monoclinic ordered Si₀.₅Ge₀.₅O₂(100) surface (space group #4), 13.2 Å film by HSE06 -> calculated smallest direct gap 2.710 eV
rhombohedral GaAl₄P₃As₂(112̄0) surface (space group #160), 5.9 Å film by WC -> calculated smallest direct gap 0.273 eV
tetragonal In₂AlAs₃(100) surface (space group #119), 4.2 Å film by HSEsol -> calculated smallest direct gap 2.295 eV
hexagonal WS₂ (space group #194), 2D sheet, 3 layers by PBE+D3(BJ) -> calculated smallest direct gap 1.861 eV; vs experimental value: WS2 (P63/mmc): smallest direct gap = 1.97 eV (roughly, as the A exciton's energy, at an unstated temperature, by spectroscopic ellipsometry, on exfoliated multilayer flakes)
tetragonal GaAl₂PAs₂ (space group #119) by HSE06@PBE -> calculated smallest direct gap 2.034 eV
SiS2 (space group P21/c), sheet, 1 layer by HSE06@PBE -> calculated smallest direct gap 4.583 eV
orthorhombic SiO₂(110) surface (space group #20), 4.3 Å film by HSEsol -> calculated smallest direct gap 7.446 eV; vs experimental value: bulk SiO2 (P42/mnm): optical gap = 8.75 eV (single crystal, 290 K, optical absorption threshold)
3R-MoS₂ (space group #160) by HSE06@PBE -> calculated smallest direct gap 2.433 eV
rhombohedral Al₄C₃(112̄0) surface, 6.7 Å film by PBEsol -> calculated smallest direct gap 1.645 eV
monoclinic ordered In₀.₂₅Ga₀.₇₅Se (space group #11) by r²SCAN+D3(BJ) -> calculated smallest direct gap 1.220 eV
rhombohedral RbLuOS(112̄0) surface (space group #160), 3.7 Å film by PBE -> calculated smallest direct gap 2.794 eV
trigonal Al₃PAs₂(112̄0) surface (space group #156), 8.0 Å film by HSEsol -> calculated smallest direct gap 2.082 eV
rhombohedral AgLiCl₂(101̄0) surface (space group #166), 7.5 Å film by PBEsol -> calculated smallest direct gap 2.267 eV
monoclinic Si (space group #12) by HSE06 -> calculated smallest direct gap 1.135 eV; vs experimental value: Si (phase not stated): smallest direct gap = 3.4 eV (4.2 K, at the Γ point)
InGa5Se6 (space group Cm), sheet, 2 layers by LDA -> calculated smallest direct gap 1.320 eV
rhombohedral Sc₂Te₃ (space group #166), 2D sheet, 1 layer by PBE+D3(BJ) -> calculated smallest direct gap 1.000 eV